{"formula": "Se₈TeO₃", "sg": "C2", "xc": "r²SCAN+rVV10", "heat of formation [eV per atom]": -0.07}
{"formula": "BaAu₂Sn₂", "sg": "P4/nmm", "xc": "PET-OMat-S (machine-learned potential)", "heat of formation [eV per atom]": -0.62}
{"formula": "Mg₂CdHgTe₄", "sg": "I4̄", "case": "neutral Mg-site vacancy (V_Mg) (site 2 of 2), 32-atom supercell, referenced to the pure elements", "xc": "PET-OMat-S (machine-learned potential)", "defect formation enthalpy ΔHf [eV]": 3.26}
{"formula": "B20 RuSi", "xc": "SCAN", "calculated max. energy gap near EF [eV]": 0.325, "calculated gap between the highest occupied and lowest unoccupied levels [eV]": 0.325, "expt.": "band gap = 0.31 eV (activated resistivity)"}
{"formula": "Y₅TiN₆", "sg": "C2/m", "case": "substitutional P impurity at the N site (P_N) (site 1 of 2), 1 of 18 replaced", "xc": "SevenNet-0 (machine-learned potential)", "substitution energy E_sub [eV]": 1.96}
{"formula": "ZrRhCuSi₂", "sg": "I4̄m2", "case": "neutral Cu-site vacancy (V_Cu), 25-atom supercell, referenced to the pure elements", "xc": "PET-OMat-S (machine-learned potential)", "defect formation enthalpy ΔHf [eV]": 0.67}
{"formula": "TiNb₆Ga", "sg": "Amm2", "case": "substitutional W impurity at the Ti site (W_Ti), 1 of 4 replaced", "xc": "DFT-r2SCAN", "lattice constant a [Å]": 3.375, "cell parameter along the b axis [Å]": 9.086, "unit-cell parameter c [Å]": 9.135, "⟨dNN⟩ (dopant site, 14-fold coordination) [Å]": 3.005, "ΔV/V (per-atom volumes) [%]": -0.218}
{"formula": "BaSr2Ag6", "sg": "P6/mmm", "case": "Li substituting for Ag, 1 in 18", "xc": "DFT-PBEsol", "near-Fermi-level density of states (DOS, window half-width ≈ 0.4 eV) [states/eV per atom]": 0.420}
{"formula": "La4Au3Ag", "sg": "Pm", "xc": "vdW-DF-cx", "near-Fermi-level density of states (DOS, window half-width ≈ 0.4 eV) [states/eV per atom]": 0.908}
{"formula": "Sc₂FeRh₅B₂", "sg": "P4/mbm", "case": "substitutional Co impurity at the Rh site (Co_Rh) (14-fold site), 1 of 20 replaced", "xc": "DFT-r2SCAN", "remark": "doubtful: it includes the strain energy of another functional's geometry", "substitution energy E_sub [eV]": 0.82}
{"formula": "Mo₂Al(101̄1) slab", "sg": "P3̄m1", "case": "8.8 Å slab", "xc": "DFT-r2SCAN", "mean NN distance [Å]": 2.575, "film thickness (nucleus to nucleus) [Å]": 7.669, "shortest interatomic distance [Å]": 2.426}
{"formula": "CuAuSn", "sg": "F4̄3m", "xc": "HSEsol", "calculated energy gap [eV]": 0.00}
{"formula": "YNi₄Cu₈", "sg": "C2/m", "case": "neutral Ni-on-Cu antisite (Ni_Cu) (14-fold site), 26-atom host supercell", "xc": "DFT (LDA)", "near-Fermi-level density of states (DOS, window half-width ≈ 0.4 eV) [states/eV per atom]": 0.665}
{"formula": "ZrTi₂NiSi₄", "sg": "Pm", "case": "substitutional vanadium impurity at the Zr site, 1 of 4 replaced", "xc": "DFT-HSE06", "remark": "doubtful: the average over energy may be far from the value at the Fermi level itself, and can even change the other way", "near-Fermi-level density of states (DOS, window half-width ≈ 0.4 eV) [states/eV per atom]": 0.386}
{"formula": "CaLaBi₆", "sg": "P4/mmm", "case": "substitutional Si impurity at the Bi site (Si_Bi) (next to 8 Bi and 4 Ca), 1 of 24 replaced", "xc": "DFT-PBEsol", "remark": "doubtful", "substitution energy E_sub [eV]": 1.08}
{"formula": "Ta3NbC2N2", "sg": "P-6m2", "xc": "DFT-r2SCAN", "lattice constant a [Å]": 2.993, "unit-cell parameter c [Å]": 11.48, "calculated density [g/cc]": 12.82, "mean NN distance [Å]": 2.220, "shortest interatomic distance [Å]": 2.206}
{"formula": "Mo₆GaSi", "sg": "Pm3̄", "xc": "rev-vdW-DF2", "near-Fermi-level density of states (DOS, window half-width ≈ 0.4 eV) [states/eV per atom]": 0.475}
{"formula": "In₃AlAs₂Sb₂", "sg": "Amm2", "case": "substitutional Pb impurity at the In site (Pb_In) (site 2 of 2), 1 of 12 replaced", "xc": "DFT-r2SCAN", "lattice constant a [Å]": 4.395, "cell parameter along the b axis [Å]": 8.904, "unit-cell parameter c [Å]": 12.52, "⟨dNN⟩ (dopant site, 4-fold coordination) [Å]": 2.871, "ΔV/V (per-atom volumes) [%]": 1.325}
{"formula": "Ba₃Se₂Po(112̄0) slab", "sg": "P3̄m1", "case": "9.5 Å slab", "xc": "DFT-r2SCAN", "VBM depth below vacuum [eV]": 3.98}
{"formula": "Sc₆Sb₅Se", "sg": "C2/m", "case": "neutral Sb-site vacancy (V_Sb) (site 1 of 3), 36-atom host supercell", "xc": "HISS", "near-Fermi-level density of states (DOS, window half-width ≈ 0.4 eV) [states/eV per atom]": 0.256}
{"formula": "MgHf₂Pd₉", "sg": "P4/mmm", "case": "neutral Mg-on-Hf antisite (Mg_Hf), 24-atom supercell, referenced to the pure elements", "xc": "DFT-HSE06", "remark": "doubtful: it includes the strain energy of another functional's geometry", "defect formation enthalpy ΔHf [eV]": 2.06}
{"formula": "Sr₆SiSn₂(101̄0) slab", "sg": "P6̄2m", "case": "14.9 Å slab", "xc": "DFT-r2SCAN", "work function [eV]": 2.23}
{"formula": "CsVCl₆", "sg": "C2/m", "xc": "WC", "remark": "doubtful: it includes the strain energy of another functional's geometry", "heat of formation [eV per atom]": -1.42}
{"formula": "MgYNi₄", "sg": "F4̄3m", "xc": "DFT-r2SCAN", "lattice constant a [Å]": 6.941, "expt.": "a = 7.023 Å (C15b, 298 K, phase in as-cast multiphase alloy, some Cu on Ni sites, XRD Rietveld refinement)"}
{"formula": "Ta₂Nb₁₀Sn₃As", "sg": "Pmmm", "case": "substitutional Mg impurity at the Sn site (Mg_Sn) (next to 10 Nb and 2 Ta), 1 of 6 replaced", "xc": "r²SCAN+SOC", "substitution energy E_sub [eV]": 1.93}
{"formula": "BaAs₂P(001) slab", "sg": "C2/m", "case": "13.5 Å slab", "xc": "SCAN+rVV10", "electron affinity (EA) [eV]": 3.33}
{"formula": "Au₂Sn₃(0001) slab", "sg": "P6₃/mmc", "case": "13.1 Å slab", "xc": "SG4", "work function [eV]": 3.95}
{"formula": "IrAg₂CuAl₄", "sg": "P3m1", "xc": "DFT-PBEsol", "near-Fermi-level density of states (DOS, window half-width ≈ 0.4 eV) [states/eV per atom]": 0.244}
{"formula": "Nb4Rh4As3P", "sg": "Pm", "xc": "PET-MAD-S 1.6 (machine-learned potential)", "mean atomic volume [Å³ per atom]": 15.1}
{"formula": "K2NiF4-type K₂CoF₄(001) slab", "case": "13.0 Å slab", "xc": "DFT-PBEsol", "near-Fermi-level density of states (DOS, window half-width ≈ 0.2 eV) [states/eV per atom]": 0.700, "degree of spin polarisation around EF [%]": -99.97, "maximum spin magnetic moment on a single atom [μ_B]": 2.613}
{"formula": "NbW₃S₆Se₂", "sg": "Imm2", "case": "substitutional vanadium impurity at the W site (next to 6 S), 1 of 6 replaced", "xc": "HSEsol", "near-Fermi-level density of states (DOS, window half-width ≈ 0.4 eV) [states/eV per atom]": 0.240}
{"formula": "CrPd3Au2", "sg": "C2/m", "case": "Mo substituting for Cr, 1 in 6", "xc": "DFT-PBEsol", "remark": "not the ground state; doubtful", "near-Fermi-level density of states (DOS, window half-width ≈ 0.4 eV) [states/eV per atom]": 0.791, "degree of spin polarisation around EF [%]": 31.57, "total spin moment ms of the cell [μ_B]": 15.23, "maximum spin magnetic moment on a single atom [μ_B]": 2.907}